In2AlN3 in Cmc21 by PBE0@PBE → calculated widest gap near the Fermi level 2.657 eV, calculated gap between filled and empty levels 2.657 eV
In2GaP3 in P3m1, Hg dopant on an In site (site 2 of 2), on 1 of 8 sublattice sites by PBEsol → calculated widest gap near the Fermi level 0.591 eV, calculated gap between filled and empty levels 0.000 eV
W4SSe7 in P3m1 by LDA → calculated widest gap near the Fermi level 0.713 eV, calculated gap between filled and empty levels 0.713 eV
Mg2GeSiN4 in Pc by HSEsol → calculated widest gap near the Fermi level 4.531 eV, calculated gap between filled and empty levels 4.531 eV
MgCd2Zn3O6 in C222, neutral Zn vacancy (site 2 of 2), 24-atom cell by HSEsol (remark: doubtful) → calculated widest gap near the Fermi level 1.063 eV
columbite-type SnO2, F dopant on an O site, dopant: F, 6.25% by PBEsol → calculated widest gap near the Fermi level 0.778 eV, calculated gap between filled and empty levels 0.000 eV [observed: SnO2 (Pbcn): band gap 3.74 eV (film, optical transmission)]
Ge3Si3N8 in P-6, Sb substituting for Ge, 1 in 6 by PBE → calculated widest gap near the Fermi level 1.784 eV, calculated gap between filled and empty levels 0.000 eV
In3Al3AsSb5 in Pmm2, Ga dopant on an In site (site 3 of 3), on 1 of 6 sublattice sites by HSE06+D3(BJ)-ATM → calculated widest gap near the Fermi level 1.001 eV, calculated gap between filled and empty levels 1.001 eV
SnC in P3m1, Sb dopant on a Sn site (site 1 of 5), on 1 of 15 sublattice sites by r²SCAN+D3(BJ) → calculated widest gap near the Fermi level 0.856 eV, calculated gap between filled and empty levels 0.000 eV
Ga2S2Te in I4_1md, neutral vacant Te site, simulation box of 40 atoms by PBE+D3 → calculated widest gap near the Fermi level 1.117 eV, calculated gap between filled and empty levels 1.117 eV
ScSbSTe2, sheet by r2SCAN → calculated widest gap near the Fermi level 1.278 eV, calculated gap between filled and empty levels 1.278 eV
MgZn3O4 in Pm, neutral native O interstitial, simulation box of 32 atoms by PBE0@PBE → calculated widest gap near the Fermi level 4.096 eV, calculated gap between filled and empty levels 4.096 eV [observed: MgZn3O4 (alloy, P63mc): band gap 3.83 eV (film, optical absorption)]